Task: estimate the DFT (PBE) result for Al$_{2}$GaSb$_{3}$ (P3m1, trigonal) (at 4 GPa).
Answer: lowest q = 0 optical phonon frequency ν$_{opt}$ (minus sign if imaginary) 43.25 cm⁻¹

Task: estimate the B3LYP result for gallium phosphate (GaPO$_{4}$) (C222$_{1}$, orthorhombic) (-0.8% uniaxial strain along [010]).
Answer: computed smallest direct gap 6.763 eV
As measured, unstrained GaPO4 (P3121) has a band gap of 7.1 eV.

Task: estimate the DFT (PBEsol) result for LiMn3Fe2O8 (R3m).
Answer: cell volume per atom 9.4 A^3/atom

Q: What does r2SCAN meta-GGA give for AuSrAs (P6$_{3}$/mmc, hexagonal) (+3% biaxial strain in the (10-10) plane, other dimensions held)?
A: The lowest q = 0 optical phonon frequency ν$_{opt}$ (minus sign if imaginary) is 42.90 cm⁻¹.

Q: What does PET-OMat-S (machine-learned potential) give for Hg$_{5}$S$_{3}$Te$_{2}$ (I4/mmm, tetragonal) (remark: without LO-TO splitting)?
A: The maximum zone-center phonon frequency (no LO-TO splitting) is 258 cm⁻¹.

Q: What does DFT-LDA give for a sheet of CrPS4?
A: The net spin moment is 0.50 μB per atom.

Task: estimate the DFT (PBEsol) result for Sr2HfTiO6 (P4/mmm) (-1.5% uniaxial strain along [100]).
Answer: cell volume per atom 12.7 A^3/atom

Task: estimate the DFT (PBE) result for Ni4GeSi3 (R3) (-0.5% biaxial strain in the (0001) plane).
Answer: cell volume per atom 11.9 A^3/atom

Q: What does revPBE+D3(BJ) give for wurtzite indium antimonide (P6$_{3}$mc, hexagonal) (+1% biaxial strain in the (11-20) plane)?
A: The ΔE vs. the undeformed cell is 1.586 meV/atom and the mean in-plane stress σ$_{∥}$ (positive = tensile) is 0.779 GPa.

Task: estimate the PBEsol+D3(BJ) result for Al$_{2}$AsSb (R3m, rhombohedral) (+1.2% shear strain between [0001] and [1-100]) (remark: without LO-TO splitting).
Answer: maximum zone-center phonon frequency (no LO-TO splitting) 372 cm⁻¹

Q: What does DFT (PBE) give for Sn$_{4}$Mn$_{4}$Sm$_{3}$ (Immm, orthorhombic)?
A: The cell volume per atom is 22.7 A^3/atom.

Q: What does BLYP give for GaNiV$_{2}$N (P4/mmm, tetragonal) (on the lattice of Mn2NiGaN)?
A: The computed band gap is 0.00 eV.

Task: estimate the DFT-LDA result for the indium gallium aluminum oxide In$_2$GaAlO$_6$ (P$\bar{6}$m2) (+3% [11$\bar{2}$0] uniaxial strain).
Answer: length of lattice vector a 3.254 Å, lattice parameter c 11.76 Å, crystallographic density D$_{x}$ 6.371 g/cm3, mean nearest-neighbour (NN) spacing 1.938 Å, minimum first-shell distance around O 1.849 Å and longest O bond length in the first coordination shell 2.177 Å

Q: What does DFT (PBE) give for Si5Ge3Sn2 (R3m) (-0.75% biaxial strain in the (0001) plane)?
A: The density of states within about 0.2 eV of the Fermi energy is 0.069 states/eV per atom, the ΔE vs. the undeformed cell is 1.406 meV/atom and the mean in-plane stress σ$_{∥}$ (positive = tensile) is -1.153 GPa.

Q: What does MEAM (force field) give for L11 CuNi (R-3m, rhombohedral) (+3% uniaxial strain along [0001])?
A: The ΔE vs. the undeformed cell is 8.155 meV/atom and the tension-positive uniaxial stress is 7.595 GPa.

Q: What does DFT (PBEsol) give for SnSi$_{3}$CGe$_{3}$ (Cm, monoclinic) (+1% biaxial strain in the (100) plane)?
A: The ΔE vs. the undeformed cell is 2.416 meV/atom and the mean in-plane stress σ$_{∥}$ (positive = tensile) is 2.013 GPa.